Calculated properties

CoMn2Zn in P4mm, No. 99
functional: PET-OMat-S (machine-learned potential)
remark: without LO-TO splitting
highest-frequency Γ mode without LO–TO splitting: 250 cm⁻¹

KScSe2 in R-3m, No. 166
functional: r2SCAN meta-GGA
softest optical mode frequency at q = 0 (negative if unstable): 108.8 cm⁻¹
average ε∞: 5.775
mean long-wavelength refractive index: 2.403
signed birefringence (nε − nω): -0.444

Ca4AsPF2 in Pmm2
functional: r2SCAN meta-GGA
hole effective mass mh* harmonically averaged over directions: 0.382 mₑ
highest Gamma-point phonon wavenumber of the calculated cell: 336.8 cm⁻¹
energy relative to the composition-weighted average of Ca2PF and Ca2AsF in their Pmmn forms: 1.689 meV/atom

Fr4S5Se in Cm, No. 8
functional: rMS-RPBEl
me*: 0.84 mₑ

I3K2Rb in P-3m1, No. 164
functional: SevenNet-l3i5+D3(BJ) (machine-learned potential)
softest optical mode frequency at q = 0 (negative if unstable): 40.68 cm⁻¹

CaCdAl8O14 in C2
functional: r2SCAN meta-GGA
average ε∞: 2.777
mean long-wavelength refractive index: 1.666

AlAs2Ga2Sb in C222, No. 21
functional: optB88-vdW
electronic DOS in a window of about ±0.4 eV centered on the Fermi energy: 0.355 states/eV per atom

Hg2MgTe4Zn in P3m1, No. 156
functional: GW (G0W0 from HSE06)
calculated minimum direct energy gap: 1.032 eV

AuCl3Cs4 in Pm-3m, No. 221
functional: MACE-MPA-0 (machine-learned potential)
incompressibility: 12 GPa

C4MoSiV2 in P3m1, No. 156
functional: DFT (PBEsol)
atomic volume: 11.3 Å³ per atom

Si2Ti2V in P4/mbm, No. 127
functional: HSE06 hybrid DFT
electronic DOS in a window of about ±0.2 eV centered on the Fermi energy: 0.354 states/eV per atom

K2HgBr4 (potassium tetrabromomercurate) in C2/m, No. 12
functional: r2SCAN meta-GGA
formation energy per atom: -1.47 eV/atom
experiment: K2HgBr4 (phase not stated): formation enthalpy -963.6 kJ/mol

zinc aluminate spinel, uniaxial strain ∥ [110]: -2.25%
functional: mBEEF
atomic volume: 9.4 Å³ per atom
experiment: unstrained ZnAl2O4 (Fd-3m): volume 9.44 Å³/atom (diffraction)

C3Nb4Ta2 in P3m1, No. 156
functional: r2SCAN meta-GGA
formation energy per atom: -0.66 eV/atom

Ti3Fe2Zn in P4/mmm
functional: r2SCAN+rVV10
electronic DOS in a window of about ±0.2 eV centered on the Fermi energy: 0.344 states/eV per atom

alpha-Bi2SeO5 in Aem2, -1.6% biaxial strain in the (100) plane
functional: HSE06+D3(BJ)
calculated minimum direct energy gap: 4.081 eV